Calculated properties

With PET-OMat-S (machine-learned potential), we obtain for Ge2NPO [Cc] (+1.2% biaxial strain in the (001) plane) a volume of 17.5 Å³/atom.
Calculations on TaNb3As2P2 [Pmm2, orthorhombic] (-1.2% [001] uniaxial strain) with PET-OMat-S (machine-learned potential) yield a volume of 16.9 Å³/atom.
With GW (G0W0@PBE), we obtain for C [Fd-3m] (at 9 GPa) a calculated energy band gap of 5.45 eV. In the lab, C (diamond, Fd-3m) at ambient pressure shows a band gap of 5.6 eV.
Calculations on CuGaCd [Pmmm, orthorhombic] with SCAN yield an electronic DOS in a window of about ±0.2 eV centered on the Fermi energy of 0.294 states/eV per atom and a mean magnitude of the group velocity on the Fermi surface of 10.78 10⁵ m/s.
Calculations on PbAs2O6 [P-31m, trigonal] (in the HgAs2O6 lattice) with HSE06@PBE yield a calculated energy band gap of 2.87 eV.
With rev-vdW-DF2, we obtain for VZr2Se6 [P-3m1, trigonal] a formation enthalpy of -1.10 eV per atom.
Calculations on TlCl [Cmcm] (+1% biaxial strain in the (100) plane) with GGA-PBEsol yield a longest Tl–X distance (X = first-shell neighbor) of 3.682 Å and a strain perpendicular to the (100) plane of -1.042 %.
Calculations on Sr3ZrRuO7 [I4mm, tetragonal] (under an applied pressure of 4 GPa) with GGA-PBEsol (remark: doubtful: a missing or small moment may come from starting with too little spin, or none) yield a net magnetization of 0.03 μB per atom.
With GGA-PBE, we obtain for bcc Fe [Im-3m, cubic] a Debye temperature from elastic wave velocities of 467.6 K. When Fe (Im-3m) is measured, the Debye temperature is 467 K (α, bcc).
Calculations on Ga2PSb [P-4m2] with PBE+D3(BJ) yield a volume of 24.5 Å³/atom.
Calculations on a two-dimensional crystal of InGaTe2 with PBE0@PBE yield a VBM depth below vacuum of 6.05 eV.
Calculations on WS3 [P6/mmm, hexagonal] with rev-vdW-DF2 (remark: doubtful: it includes the strain energy of another functional's geometry) yield a formation enthalpy of -0.10 eV per atom.
With AM05, we obtain for NiO [R-3m, rhombohedral] (+3% biaxial strain parallel to (0001), zero out-of-plane strain) a net magnetization of 0.00 μB per atom.
Calculations on PtAl2 [I4/mmm] with PW91 yield a minimum optical phonon frequency ω_min at the Γ point (imaginary modes negative) of 159.0 1/cm.
Calculations on Pr2Mn2RuIn9 [Cmcm, orthorhombic] with GGA-PBE yield a volume of 22.8 Å³/atom.
Calculations on rock-salt TaN with LAK yield a density of states at the Fermi energy of 0.361 states/eV per atom and a mean magnitude of the group velocity on the Fermi surface of 10.55 10⁵ m/s.
Calculations on K6ZnTe4 [P63mc, hexagonal] (+2% equibiaxial strain in (0001)) with GGA-PBEsol yield a calculated lowest direct bandgap of 1.456 eV.
With GGA-PBE, we obtain for CuScF4 [R-3m, rhombohedral] a formation enthalpy of -2.77 eV per atom.
With r2SCAN meta-GGA, we obtain for NbSiAs [P4/nmm, tetragonal] a formation enthalpy of -0.65 eV per atom.
With GGA-PBE, we obtain for Na3LiBr4 [P-43m, cubic] (remark: doubtful) a hole effective mass mh* harmonically averaged over directions of 1.807 m₀.
Calculations on CrTiN2 [P4/mmm, tetragonal] with PET-OMat-S (machine-learned potential) yield a minimum optical phonon frequency ω_min at the Γ point (imaginary modes negative) of 82.70 1/cm.
With PBE+U, we obtain for NaNiSi3O8 [P-1, triclinic] a calculated lowest unoccupied minus highest occupied band energy on the Brillouin-zone sampling grid (can exceed the band gap, 0 if smaller than 0.1 eV) of 1.93 eV.
With GGA-PBE, we obtain for InGaAlN3 [P3m1, trigonal] a calculated lowest direct bandgap of 0.805 eV.
Calculations on Cu with GFN1-xTB (tight binding) yield a volume of 14.0 Å³/atom. Measurements on Cu (Fm-3m) find a volume of 11.81 Å³/atom (diffraction).
Calculations on Sc2SnO5 [Cmcm] with GGA-PBEsol (remark: doubtful) yield a me* of 0.88 m₀.
Calculations on GeSi3 [P2/m, monoclinic] (+1% [100] uniaxial strain) with GFN1-xTB (tight binding) (remark: doubtful: the gap is so narrow that the bands may be crossed or inverted) yield a calculated lowest direct bandgap of 0.508 eV.
Calculations on In4Te2SeS [P3m1, trigonal] with PBE+D3(BJ) (remark: without LO-TO splitting) yield a highest optical phonon frequency at Γ of 227 1/cm.
Calculations on a two-dimensional crystal of GeBi2Te4 with GGA-PBE yield a calculated lowest direct bandgap of 1.134 eV.
Calculations on beta-Sn3N4 [P63/m, hexagonal] (-0.75% [11-20] uniaxial strain) with MACE-MPA-0 (machine-learned potential) yield a volume of 17.0 Å³/atom.
With GLLB-SC, we obtain for Ga2SeS [P-3m1, trigonal] (P-3m1 chemical order, 17% hetero-pairs) a calculated energy band gap of 1.86 eV.
With PW91, we obtain for rock-salt ScN a volume of 11.5 Å³/atom. Experiment gives it a volume of 11.46 Å³/atom (diffraction).
With r2SCAN meta-GGA, we obtain for Cd2Ta3 [P4/mbm, tetragonal] a calculated energy band gap of 0.00 eV.